Calculated properties

According to DD-r2SCANH, chalcopyrite AgGaS2 (under biaxial strain of -3% in the (001) plane) has a calculated direct gap E_g,dir of 2.601 eV. In the lab, unstrained AgGaS2 (I-42d) shows a band gap of 2.64 eV (optical absorption edge).

At the Stillinger-Weber (force field) level, Cd4S4SeZn (R3m) shows a K_0 of 64 GPa.

According to HSE06, CN3TaZr3 (P4mm) has a cell volume per atom of 12 Å³ per atom.

According to DD-RSH-CAM, the strontium iridium hydride Sr2IrH5 (I4mm) (uniaxially strained by +1.2% along [001]) has a calculated band-gap energy of 1.5 eV.

At the PBEsol level, ScZr2N (Cmmm) shows a mean density of states in a window of roughly ±0.2 eV centred on E_F of 0.705 states/eV per atom, an average Fermi velocity of 3.774 10⁵ m/s, an isotropic shear modulus μ (Hill approximation) of 44.06 GPa, a polycrystalline Young's modulus (Hill) of 116.6 GPa, an intraband plasma frequency ω_p (isotropic average) of 4.290 eV and a ρ × λ (directional average) of 11.77 10⁻¹⁶ Ω m².

At the r2SCAN+rVV10 level, intermetallic YSc2Au3 (P4/mmm) shows a mean density of states in a window of roughly ±0.2 eV centred on E_F of 0.601 states/eV per atom.

According to r²SCAN, Mg2PbS2Se2Sn (Cm) (uniaxially strained by +1% along [001]) has a cell volume per atom of 23 Å³ per atom.

At the HSE06 level, Nb2CN (Amm2) shows a cell volume per atom of 12 Å³ per atom.